Computed values

We ran r2SCAN+D3(BJ)-ATM on Mg2CdZn3O6 (space group Cm) and found that its average electron effective mass is 0.24 m_e.
When a sheet of GeSb2SeTe3 (space group R3m) (1 layer) is calculated with r2SCAN+rVV10 (remark: doubtful), the electron affinity is 4.91 eV.
When a Bi_Re center in PbRe2O6 (space group R-3m) (1 in 6) is calculated with PBE, the unit-cell parameter a is 10.66 Å, the unit-cell edge length c is 11.41 Å, the avg. dopant–NN distance (6 neighbors) is 2.291 Å and the relative variation of the volume per atom is 3.527 %.
We ran PBEsol on the BaAl4 (1 0 0) surface (space group I4/mmm) (6.9 Å film) (remark: doubtful) and found that its density of states within about 0.2 eV of the Fermi energy is 0.639 states/eV per atom.
We ran HSE06@PBE on the (100) surface of Li3PS4 (space group I-42m) (11.2 Å film) and found that its computed Eg is 3.29 eV.
We ran r²SCAN on the (100) surface of TaW (space group Cmmm) (4.9 Å film) and found that its density of states within about 0.2 eV of the Fermi energy is 1.234 states/eV per atom.
We ran HSE06@PBE on Cd2ZnSe3 (space group I-4m2) and found that its computed lowest direct band-gap energy E_dir is 1.452 eV. In experiments on Cd2ZnSe3 (alloy, P63mc), the band gap is 1.99 eV (295 K, photoluminescence).
When TlAlPSb (space group P3m1) is calculated with PBE, the computed Eg is 0.00 eV.
We ran MACE-MPA-0 (machine-learned potential) on a Ge_As center in CuAu-ordered GaAlAs2 (space group P-4m2) (1 in 16) and found that its substitutional energy is 1.21 eV.
When the (111) surface of NiSi2 (space group Fm-3m) (12.4 Å film) is calculated with RPBE, the density of states within about 0.2 eV of the Fermi energy is 0.304 states/eV per atom.
We ran PBE+D3(BJ) on Tl2O (space group R-3m) and found that its unit-cell parameter a is 3.566 Å, its unit-cell edge length c is 37.61 Å, its volumetric mass density is 10.22 g/cc, its average distance from each atom to its closest neighbor is 2.553 Å and its average layer spacing d_avg is 6.268 Å. When it is measured, a = 3.516, c = 37.84 Å (anti-CdI2 polytype, rhombohedral) and the density is 10.36 g/cm³ (rhombohedral).
When HgTe (space group F-43m) is calculated with PBEsol, the unit-cell parameter a is 6.527 Å, the volumetric mass density is 7.840 g/cc, the average distance from each atom to its closest neighbor is 2.826 Å and the average distance from Hg to its 4 nearest neighbors is 2.826 Å. Experimentally, HgTe (F-43m) has a = 6.453 Å and a density of 8.2 g/cm³ (zincblende).
When the Pb2SeTe (11-20) surface (space group R-3m) (9.0 Å film) is calculated with LAK (remark: doubtful: it includes the strain energy of another functional's geometry), the surface energy σ is 0.22 J m⁻².
When IrCuAl2 (space group P4/mmm) is calculated with PBE, the density of states within about 0.2 eV of the Fermi energy is 0.267 states/eV per atom and the average band velocity magnitude at EF is 7.147 10⁵ m/s.
When Ti2TaVO8 (space group P1) is calculated with r2SCAN+D3(BJ)-ATM, the magnetic moment per atom is 0.17 μB per atom.
We ran r²SCAN on Al2PAs (space group Cm) and found that its computed lowest direct band-gap energy E_dir is 2.103 eV.
We ran r²SCAN on the (100) surface of orthorhombic TiNiSi (space group Pnma) (9.1 Å film) and found that its electron work function is 4.77 eV.
We ran PBE on a two-dimensional structure of ZrVS4 and found that its magnetic moment per atom is 0.17 μB per atom.
We ran PET-OMAD-S (machine-learned potential) on the MgAu2TiGe2 (11-20) surface (space group R3m) (4.3 Å film) and found that its surface energy σ is 1.15 J m⁻².
When the (001) surface of rutile HfO2 (space group P42/mnm) (6.4 Å film) is calculated with HSE06@PBE, the electron affinity is 1.92 eV. In the lab, HfO2 (phase not stated) shows an electron affinity of 2.5 eV.
When GeSnSi2O8 (space group Immm) is calculated with MACE-MPA-0 (machine-learned potential), the G_VRH is 138.5 GPa, the Young's modulus (Voigt–Reuss–Hill average) is 346.8 GPa, the highest phonon frequency at q = 0 for the cell used in the calculation is 873.6 cm^-1, the ΔH_mix relative to GeSi3O8 (Immm) and GeSn3O8 (Immm) is 77.28 meV per atom, the Hill-averaged Poisson ratio is 0.252 and the longitudinal acoustic velocity (polycrystalline average) is 8.768 km/s.
We ran PBE on W2MoGe3Si3 (space group Cm) and found that its ΔHf is -0.17 eV per atom.
We ran PBE on a C_N center in HfTaN2 (space group P-6m2) (1 in 18) and found that its density of states within about 0.4 eV of the Fermi energy is 0.327 states/eV per atom.
When the (10-10) surface of HfRe2 (space group P63/mmc) (9.0 Å film) is calculated with PBEsol, the surface energy σ is 3.14 J m⁻².